Simulation summary

DFT (PBEsol) gives Ba2Bi3 [Immm, #71] (biaxially strained by -2% in the (001) plane) a D(E) averaged from about 0.2 eV below to about 0.2 eV above EF of 0.426 states/eV per atom, a strain energy Es of 8.435 meV per atom and an avg. in-plane stress (+ = tension) of -1.855 GPa.

DFT (PBEsol) gives Ba3Li2Zn [P4/mmm, #123] (remark: without LO-TO splitting) a highest optical phonon frequency at Γ of 224 cm^-1.

DFT (PBEsol) gives InAl3As3Bi [P3m1] a lowest zone-center optical phonon frequency (negative if imaginary) of 32.00 cm^-1, a direction-averaged lattice contribution to the thermal conductivity at 300 K of 10.85 W/mK, a lattice thermal conductivity κ⊥ (normal to c) at 300 K of 13.10 W/mK, a phonon thermal conductivity along the c-axis at 300 K of 6.367 W/mK and an average κL at 300 K (isotopically pure) of 10.86 W/mK.

B3LYP+SOC predicts that BeGaAlSe4 [I-4, #82] (biaxially strained by +1.6% in the (001) plane) has a computed E_gap of 2.63 eV.

DD-RSH-CAM predicts that magnesium nitride [R-3c, #167] (under 8 GPa) has a computed smallest valence-to-conduction band gap at the same k-point of 2.954 eV. In the lab, Mg3N2 (Ia-3) at ambient pressure shows a band gap of 2.8 eV.

SCAN+rVV10 predicts that CrNiP [P-62m] has a D(E) averaged from about 0.2 eV below to about 0.2 eV above EF of 0.355 states/eV per atom, a DOS spin polarization near EF of 36.02 % and a maximum spin magnetic moment on a single atom of 3.110 Bohr magnetons.

mBEEF gives W2Ti2Si3Ge [Pm, #6] (remark: doubtful: it includes the strain energy of another functional's geometry) an enthalpy of formation of -0.17 eV/atom.

MACE-MPA-0 (machine-learned potential) gives CoSn2 [Fm-3m] (-0.5% biaxial strain in the (001) plane) a strain energy Es of 0.566 meV per atom and an avg. in-plane stress (+ = tension) of -0.933 GPa.

MACE-MPA-0 (machine-learned potential) gives Nb2WTiSi4 [Pmm2, #25] (remark: doubtful: it relaxed to a cell whose proportions differ from the given one's by over 8%; without LO-TO splitting) a highest optical phonon frequency at Γ of 347 cm^-1.

DFT (r2SCAN) gives BaCu2Ni [R3m, #160] an enthalpy of formation of -0.01 eV/atom.

DFT (PBEsol) gives KAuS [Cmcm] (remark: doubtful) a unit-cell parameter c of 6.488 Å. Experiment gives it a = 6.304, b = 7.85, c = 6.52 Å (diffraction, on the paper's own axes).

DFT (r2SCAN) predicts that copper indium diselenide [P-4m2, #115] has an average volume per atom of 24.6 Å³/atom. As measured, CuInSe2 (I-42d) has a volume of 24.24 Å³/atom (diffraction).